{"formula": "LaNi2P2", "sg": "I4/mmm", "xc": "r²SCAN+rVV10", "remark": "doubtful: it includes the strain energy of another functional's geometry", "heat of formation [eV atom⁻¹]": -1.07}
{"formula": "MgCdZn2O4", "sg": "P3m1", "xc": "MACE-MPA-0 (machine-learned potential)", "bulk modulus [GPa]": 110}
{"formula": "Sc2Ge2S5", "sg": "P-3m1", "xc": "rev-vdW-DF2", "heat of formation [eV atom⁻¹]": -1.26}
{"formula": "CdZnSSe", "sg": "R3m", "case": "(11-20) surface plane, 6.1 Å thick layer", "xc": "PBE0@PBE", "calculated direct band gap [eV]": 3.533, "observed": "Cd0.5Zn0.5S0.5Se0.5 (wurtzite, P63mc): band gap 2.45 eV (film, 300 K, optical transmission)"}
{"formula": "Ni4GeSi", "sg": "Pmn2_1", "xc": "PET-MAD-S 1.6 (machine-learned potential)", "atomic volume [Å^3/atom]": 11.1}
{"formula": "HfSn2GeO8", "sg": "Immm", "xc": "vdW-DF-cx", "harmonic mean of the directional hole effective masses [mₑ]": 1.695}
{"formula": "InB3P2Sb2", "sg": "R3m", "case": "(11-20) surface, 9.3 Å film", "xc": "PBE", "surface energy γ [J/m²]": 0.53}
{"formula": "GeSe2", "sg": "Fdd2", "xc": "PBE", "atomic volume [Å^3/atom]": 33.8}
{"formula": "Co2InSb", "sg": "P21", "xc": "PBEsol", "min. internuclear distance [Å]": 2.499}
{"formula": "NbMo", "sg": "I4_1/amd", "case": "(110) surface plane, 9.0 Å thick layer", "xc": "LDA", "remark": "doubtful: the average over energy may be far from the value at the Fermi level itself, and can even change the other way", "average DOS within approximately ±0.2 eV of the Fermi level [states/eV per atom]": 0.890}
{"formula": "LiAgCl2", "sg": "P4/mmm", "case": "(110) surface plane, 10.7 Å thick layer", "xc": "HSE06@PBE", "calculated band gap [eV]": 2.97}
{"formula": "zinc blende cuprous bromide", "case": "(110) surface plane, 8.1 Å thick layer", "xc": "LDA", "remark": "doubtful: this method may have relaxed the cell to another structure than the given one", "surface energy γ [J/m²]": 0.17}
{"formula": "GaAlInN3", "sg": "P3m1", "case": "neutral interstitial N (N_i), 24-site supercell, all Δμ = 0 relative to the elemental phases", "xc": "AM05", "remark": "doubtful: it includes the strain energy of another functional's geometry", "E_f [eV]": 3.12}
{"formula": "TaWSi4", "sg": "Cmmm", "case": "(010) surface, 11.9 Å film", "xc": "PBEsol", "average DOS within approximately ±0.2 eV of the Fermi level [states/eV per atom]": 0.416}
{"formula": "Ti4Al2CN", "sg": "P-3m1", "case": "(11-20) surface, 6.1 Å film", "xc": "PBE", "average nearest-neighbor distance [Å]": 2.198, "film thickness measured between the outermost atomic centers [Å]": 4.492, "min. internuclear distance [Å]": 1.937}
{"formula": "In2Te2S", "sg": "Cm", "case": "(010) surface plane, 6.4 Å thick layer", "xc": "PBE", "IP [eV]": 5.33}
{"formula": "MgCd2ZnO4", "sg": "Amm2", "case": "neutral Mg vacancy, 32-atom cell", "xc": "PBEsol", "average displacement of first-nearest-neighbor atoms away from the defect site [Å]": 0.332, "max. displacement of host atoms [Å]": 0.382}
{"formula": "Ge2N2O", "sg": "Cmc21", "case": "(010) surface, 11.6 Å film", "xc": "PBE0@PBE", "IP [eV]": 7.88}
{"formula": "alpha-elemental tin", "case": "(110) surface plane, film thickness: 9.4 Å, termination: H", "xc": "PBE", "EA [eV]": 4.27}
{"formula": "GaAlN2", "sg": "P3m1", "case": "neutral Al monovacancy (VAl), 36-site supercell, all Δμ = 0 relative to the elemental phases", "xc": "LDA", "E_f [eV]": 10.13}
{"formula": "In4NPAs2", "sg": "P1", "xc": "LDA", "remark": "doubtful: the average over energy may be far from the value at the Fermi level itself, and can even change the other way", "average DOS within approximately ±0.4 eV of the Fermi level [states/eV per atom]": 0.109}
{"formula": "ScTaMnCo", "sg": "P4mm", "xc": "SevenNet-0 (machine-learned potential)", "elastic modulus C44 [GPa]": 19.27, "νH": 0.425, "longitudinal sound velocity vl (polycrystalline) [km s⁻¹]": 4.748, "polycrystalline transverse sound velocity [km s⁻¹]": 1.718, "θD from the mean sound velocity [K]": 238.8}
{"formula": "Pt2STe", "sg": "R3m", "case": "two-dimensional crystal, 3L", "xc": "PBE+D3(BJ)", "average nearest-neighbor distance [Å]": 2.467, "geometric thickness (center to center of the outermost atoms) [Å]": 16.73, "mean interlayer distance [Å]": 6.402}
{"formula": "Pb3GeSi8", "sg": "Cm", "xc": "MACE-MPA-0 (machine-learned potential)", "bulk modulus [GPa]": 61}